DFT results

Q: What does r²SCAN give for AlPO4 [P-1]?
A: The electronic dielectric permittivity εel (r2SCAN meta-GGA) is 2.41.
Measurements on AlPO4 (P3221) find an electronic permittivity of 2.32 (in the basal plane, optical value quoted from Weber's handbook).

Task: estimate the r²SCAN result for magnesium metagermanate ilmenite.
Answer: electronic dielectric permittivity εel (r2SCAN meta-GGA) 3.38

Q: What does r²SCAN give for O8Ti3Zn2 [No. 64]?
A: The electronic dielectric permittivity εel (r2SCAN meta-GGA) is 4.95.

Task: estimate the r²SCAN result for Mg2NbN3 [P42/mnm].
Answer: electronic dielectric permittivity εel (r2SCAN meta-GGA) 4.29